Calculated properties

## Mg2ZrTiO6 (R3), +2.4% biaxial strain in the (11-20) plane, other dimensions held
DFT (r2SCAN) results
remark: doubtful
electron effective mass: 4.17 m0

## Ba2BiNbO6 (I4/m)
TASK results
harmonic average of the effective mass of holes over crystal directions: 0.381 m0

## CaAg2Se2 (P-3m1)
PET-OMAD-S (machine-learned potential) results
bulk elastic modulus: 57 GPa

## cubic HfO2 (Fm-3m)
HSEsol results
volume: 10.6 Å³/atom
measured: volume = 11.15 Å³/atom (diffraction)

## C5H4N2Se2 (P21/m)
r2SCAN+D3(BJ) results
mean first-shell distance at the Se site: 1.869 Å

## Ti2InN (P63/mmc), +0.8% biaxial strain in the (10-10) plane
DFT-PBEsol results
average DOS within approximately ±0.2 eV of the Fermi level: 0.561 states/eV per atom
strain energy: 1.566 meV per atom
mean in-plane stress σ∥ (positive = tensile): 2.376 GPa

## MnCo2Sn (Fm-3m), (111)-plane biaxial strain: +1%
DFT-PBEsol results
unit-cell edge length a: 5.928 Å
density: 9.294 g/cm^3
mean nearest-neighbor separation: 2.536 Å
d_min(Co–first shell): 2.532 Å
maximum distance from Co to its first-shell neighbors: 2.579 Å
lattice strain perpendicular to the (111) planes: -0.593 %
measured: unstrained MnCo2Sn (L2_1 (Heusler), Fm-3m): a = 5.989 Å

## Li2CdGeTe4 (I-42m)
hybrid DFT (HSE06) results
remark: doubtful: it includes the strain energy of another functional's geometry
E_form: -0.61 eV atom⁻¹

## CoNi2Cd (P4/mmm)
PET-OMat-S (machine-learned potential) results
Voigt–Reuss–Hill shear modulus: 53.98 GPa
Hill Young's modulus EH: 143.8 GPa
c11: 212.7 GPa
c12: 90.22 GPa
c13: 126.6 GPa
c33: 174.3 GPa

## L12 Pd3Sn, (111)-plane biaxial strain: +3%
DFT (r2SCAN) results
unit-cell edge length a: 4.054 Å
density: 10.93 g/cm^3
mean nearest-neighbor separation: 2.814 Å
d_min(Sn–first shell): 2.814 Å
maximum distance from Sn to its first-shell neighbors: 2.919 Å
lattice strain perpendicular to the (111) planes: -2.603 %
measured: unstrained Pd3Sn (Pm-3m): a = 3.976 Å (diffraction)

## C12H16Cl2AuN4O2 (P-1)
rVV10 results
remark: doubtful: a missing or small moment may come from starting with too little spin, or none
E_form: -0.22 eV atom⁻¹

## WHf2SSe5 (Cm)
DFT (r2SCAN) results
remark: doubtful: it includes the strain energy of another functional's geometry
E_form: -1.12 eV atom⁻¹

## Nb3V2W3 (Immm)
PET-MAD-S 1.6 (machine-learned potential) results
remark: without LO-TO splitting
highest-frequency Γ mode without LO–TO splitting: 260 cm-1

## alpha-quartz SiO2
HSE06+BSE results
binding energy Eb of the lowest-energy direct exciton: 1.240 eV
refractive index at 589 nm including excitonic effects: 1.596
measured: exciton binding energy = 0.6 eV (α-quartz, single crystal, approximate, absorption edge minus first exciton peak), refractive index = 1.553 (quartz, at 589.3 nm, 293 K)

## KNbS3 (Amm2), -3.6% uniaxial deformation along [001]
optPBE-vdW results
remark: doubtful: it relaxed to a cell whose proportions differ from the given one's by over 8%
calculated Eg (direct): 1.163 eV

## MnAl2Ge (Cmcm), FM
DFT (LDA) results
average DOS within approximately ±0.4 eV of the Fermi level: 0.576 states/eV per atom
largest on-site spin moment: 0.000 μ_B

## Cu3Au-type PuPd3
DFT (r2SCAN) results
remark: not the ground state
average DOS within approximately ±0.4 eV of the Fermi level: 1.087 states/eV per atom
largest on-site spin moment: 4.621 μ_B
measured: ordered moment = 0.8 μB (for Pu)

## MgSc2Fe (P4/mmm), +2% biaxial strain in the (001) plane
revTPSS results
remark: doubtful
⟨vF⟩: 3.137 10⁵ m/s
strain energy: 6.236 meV per atom

## ScAgMo2O8 (P-3m1)
hybrid DFT (HSE06) results
calculated Eg (direct): 4.816 eV

## ordered Nb0.5Ta1.5C (C2/m)
DFT (r2SCAN) results
density: 13.13 g/cm^3
mean nearest-neighbor separation: 2.191 Å
unit-cell edge length a: 9.905 Å
unit cell dimension b: 6.239 Å
unit-cell parameter c: 7.326 Å
angle β between the conventional lattice vectors a and c: 132.5 degrees

## GaAlNP (Pmn21)
rev-vdW-DF2 results
volume: 15.4 Å³/atom

## W2Ru7Ir (P3m1)
SevenNet-0 (machine-learned potential) results
softest optical mode frequency at q = 0 (negative if unstable): 21.23 cm-1

## SrYZn2Ga2 (P-3m1)
DFT (r2SCAN) results
E_form: -0.57 eV atom⁻¹

## Ga (Fm-3m)
hybrid DFT (HSE06) results
calculated energy gap: 0.00 eV
measured: Ga (Cmce): band gap = 0 eV (a metal, no gap)